First-principles data

[DFT-PBE] tetragonal Ni3Fe [I4/mmm], ε_[110] = +0.75%, uniaxial: mean density of states in a window of roughly ±0.2 eV centred on EF = 1.018 states/eV per atom, avg. Fermi velocity vF = 2.370 10⁵ m/s, spin polarization ratio near the Fermi energy = -68.55 %, maximum atom-resolved spin moment = 2.830 μB, energy relative to the unstrained structure = 0.438 meV per atom, σ_uniaxial (tensile > 0) = 1.822 GPa [experiment: unstrained Ni3Fe (Pm-3m): ordered moment 2.97 μB (for Fe, neutron diffraction)]
[DFT-PBEsol] tetragonal RbMn2AsSe [I-4m2] (remark: not the ground state): mean density of states in a window of roughly ±0.2 eV centred on EF = 0.593 states/eV per atom, spin polarization ratio near the Fermi energy = -22.53 %, maximum atom-resolved spin moment = 3.771 μB
[WC] monoclinic TiNbMoSi6 [P2], +1.2% equibiaxial strain in (001): mean density of states in a window of roughly ±0.2 eV centred on EF = 0.337 states/eV per atom, energy relative to the unstrained structure = 5.345 meV per atom, half-trace of the in-plane stress tensor (compression negative) = 5.069 GPa
[revPBE] rhombohedral ZrWSiN [R3m], under 20 GPa pressure: mean density of states in a window of roughly ±0.2 eV centred on EF = 0.554 states/eV per atom, avg. Fermi velocity vF = 3.994 10⁵ m/s
[revTPSS] orthorhombic MgCdB2C2 [Pmm2]: mean density of states in a window of roughly ±0.2 eV centred on EF = 0.170 states/eV per atom
[DFT (r2SCAN)] orthorhombic Cu4In3Sn [Pmm2]: mean density of states in a window of roughly ±0.2 eV centred on EF = 0.318 states/eV per atom
[PW91] orthorhombic FeNiB2 [Amm2], -1% equibiaxial strain in (001): mean density of states in a window of roughly ±0.2 eV centred on EF = 0.427 states/eV per atom, avg. Fermi velocity vF = 3.208 10⁵ m/s, spin polarization ratio near the Fermi energy = 7.55 %, maximum atom-resolved spin moment = 0.988 μB
[DFT-PBEsol] monoclinic HfZrSi3 [Cc]: mean density of states in a window of roughly ±0.2 eV centred on EF = 0.475 states/eV per atom
[DFT-PBE] Sn2PtTe6 [P-3m1] (remark: doubtful): mean density of states in a window of roughly ±0.2 eV centred on EF = 0.484 states/eV per atom
[optB86b-vdW] η-Cu2In [P63/mmc]: mean density of states in a window of roughly ±0.2 eV centred on EF = 0.195 states/eV per atom
[DFT-PBEsol] trigonal Ga2NP [P3m1]: mean density of states in a window of roughly ±0.2 eV centred on EF = 0.085 states/eV per atom
[DFT-PBEsol] tetragonal SrFeCO2 [P4/mmm], ε_[001] = -3%, uniaxial: mean density of states in a window of roughly ±0.2 eV centred on EF = 0.338 states/eV per atom, spin polarization ratio near the Fermi energy = -3.55 %, maximum atom-resolved spin moment = 1.838 μB, σ_uniaxial (tensile > 0) = -13.34 GPa